Computed values

We ran r2SCAN+rVV10 on Na5MgSnSb (P-6m2) and found that its density is 2.83 g/cm³, its energy above competing phases is 10 meV/atom and its cohesive energy is 2.13 eV/atom. When orthorhombic Cs1 I6 Rb1 Sn2 (Imm2, no. 44) is calculated with HSEsol, the energy of formation is -0.99 eV per atom. When HfBe2 (P63/mmc) is calculated with r2SCAN, the volume is 12.7 Å³ per atom. We ran PBE on trigonal Al1 Mn1 Ru1 (P3m1, no. 156) and found that its energy of formation is -0.38 eV per atom. When cubic Gd1 Pt3 Te4 (Pm-3n, no. 223) is calculated with the learned potential PET-OMATPES, at its own relaxed structure and not DFT's, the volume, as a learned potential alone relaxes it is 25.93 Å³ per atom, the formation energy, as a learned potential alone relaxes it is -0.609 eV per atom and the energy above rivals, as a learned potential alone relaxes it is 186 meV per atom. When monoclinic F6 Pb2 Zn1 (C2/c, no. 15) is calculated with HSE06, the volume is 14.7 Å³ per atom. We ran PBE on cubic Nb7 Rh1 (Pm-3, no. 200) and found that its energy of formation is -0.09 eV per atom. When O1-CoO2 (P-3m1, no. 164) is calculated with r2SCAN+U+rVV10, the energy of formation is -0.81 eV per atom. When orthorhombic Ag3 K1 O2 (Ibam, no. 72) is calculated with r2SCAN, the volume is 18.1 Å³ per atom. We ran r2SCAN+rVV10 on tetragonal Na1 P2 Pd4 (P4_2/mnm, no. 136) and found that its volume is 15.6 Å³ per atom. When cubic F6 Li1 Lu1 Tl2 (Fm-3m, no. 225) is calculated with HSE06, the calculated least direct gap is 5.61 eV, the calculated band gap with spin-orbit coupling is 5.39 eV, the density is 7.40 g/cm³ and the energy above competing phases is 36 meV/atom. We ran r2SCAN+U+rVV10 on trigonal Cl6 Nb1 Rb2 V1 (P-3m1, no. 164) and found that its largest atomic moment is 2.34 μB, its magnetisation is 0.00 T and its lead of parallel spins over the best other order is -262 meV per magnetic atom. When cubic K1 Se1 Tl1 (F-43m, no. 216) is calculated with HSE06, the net moment is 0.00 μB per atom. We ran HSE06 on tetragonal Na2 O5 P1 Y1 (P4/nmm, no. 129) and found that its calculated least direct gap is 5.61 eV. When K3(H2SO4)(HSO4)3 (P1) is calculated with r2SCAN, the energy of formation is -1.53 eV per atom. Experimentally, MgV2O4 (Fd-3m) has a volume of 10.66 Å³/atom (diffraction). When cubic spinel MgV2O4 is calculated with PBE, the volume is 10.7 Å³ per atom.